RhGa3 (P42/mnm) was studied in r2SCAN+D4, where its formation energy equals -0.4 eV/atom. When RhGa3 (P42/mnm) is measured, the formation enthalpy is -179 kJ/mol (by direct synthesis calorimetry).